DFT results

Compound	Case	lab value	Functional	Lowest zone-centre optic mode frequency (negative when imaginary) [cm^-1]	Average κL at room temperature [W m⁻¹ K⁻¹]	Direction-averaged lattice contribution to the thermal conductivity at room temperature with every element isotopically pure [W m⁻¹ K⁻¹]
fluorite CdF2	at 9 GPa	CdF2 (Fm-3m) at ambient pressure: thermal conductivity = 4.4 W/(m K) (300 K, steady-state longitudinal heat flow)	DFT-PBEsol	270.0	9.340	9.409